Computed values

r²SCAN gives Ta4FeP (P4/mcc) a volume of 15.6 Å³ per atom.
PBE gives Y2B3C5 (Amm2) a volume of 10.1 Å³ per atom.
r²SCAN0 predicts that NaMgF3 (Pnma) has a volume of 10.9 Å³ per atom. Measurements on it find a volume of 11.29 Å³/atom (300 K, diffraction).
r²SCAN+rVV10 gives K6Po2Te (P4/nmm) a volume of 46.5 Å³ per atom.
PBE gives CsZr2Cl9 (P-6m2) a volume of 37.9 Å³ per atom.
r²SCAN+rVV10 gives Gd2O2Br (I4/mmm) a volume of 18.8 Å³ per atom.
r²SCAN gives Ba2CaAl3Si3 (R32) a volume of 26.3 Å³ per atom.
r²SCAN+U+rVV10 predicts that ilmenite-type MnGeO3 (R-3) has a volume of 10.4 Å³ per atom. When MnGeO3 (Pbca) is measured, the volume is 12.20 Å³/atom (diffraction).
r²SCAN+rVV10 predicts that SrPd2Zn2 (I4/mmm) has a volume of 19.2 Å³ per atom.
PBE gives Rb2WSe4 (C2/m) a volume of 41.3 Å³ per atom.
HSE06 gives LiCuMnS2 (P2/m) a volume of 16.8 Å³ per atom.
r²SCAN+D4 gives CuF2 (Pbca) a volume of 10.8 Å³ per atom. As measured, CuF2 (P21/c) has a volume of 11.57 Å³/atom (diffraction).
r²SCAN gives Ag4SiO4 (P42/nmc) (spin-restricted) a volume of 19.3 Å³ per atom. In experiments on Ag4SiO4 (P42/n), the volume is 14.75 Å³/atom (diffraction).
r²SCAN predicts that RbV2O4 (I4/mmm) has a volume of 15.8 Å³ per atom.
r²SCAN+U predicts that SrLaCoTiO6 (R-3) has a volume of 11.4 Å³ per atom.
r²SCAN+rVV10 predicts that Na3B3OBr (I4/mmm) has a volume of 15.0 Å³ per atom.
r²SCAN predicts that TbRuAl4Ge2 (R-3m) has a volume of 19.0 Å³ per atom.
r²SCAN predicts that Rb3Ag3As2 (R-3m) has a volume of 30.1 Å³ per atom.
r²SCAN predicts that TiVRh6 (Fm-3m) has a volume of 13.7 Å³ per atom.
r²SCAN+U+rVV10 predicts that Cr2VO6 (Pna21) has a volume of 9.6 Å³ per atom.
r²SCAN+rVV10 gives Ta2NbS6 (P3m1) a volume of 19.6 Å³ per atom.
PBE predicts that LuWO4Cl (C2/m) has a volume of 17.4 Å³ per atom.
r²SCANh predicts that Na2GeO3 (Cmc21) has a volume of 13.6 Å³ per atom. In experiments on Na2GeO3 (Cmc21), the volume is 13.83 Å³/atom (diffraction).
r²SCAN+rVV10 predicts that Tl2O (P63mc) has a volume of 22.6 Å³ per atom. Experimentally, Tl2O (R-3m) has a volume of 22.51 Å³/atom (diffraction).
r²SCAN gives LuAgH2 (P4mm) a volume of 13.0 Å³ per atom.
r²SCAN+rVV10 gives Ag2PtBr6 (R-3) a volume of 26.0 Å³ per atom.
PBE predicts that HoCo4B4 (P42/nmc) has a volume of 9.7 Å³ per atom.
r²SCAN predicts that Mn4Fe2GaGe (P-4m2) has a volume of 12.9 Å³ per atom.
r²SCAN gives DyBS3 (P63/m) a volume of 22.5 Å³ per atom.
r²SCAN+U gives orthorhombic K2Mn2(SO4)3 a volume of 13.5 Å³ per atom. Experiment gives it a volume of 13.47 Å³/atom (diffraction).
r²SCAN+rVV10 gives ordered Ba0.8Ca0.2S (R-3m) a volume of 30.6 Å³ per atom.
r²SCAN+rVV10 predicts that Ag2PdBr6 (P-31m) has a volume of 28.0 Å³ per atom.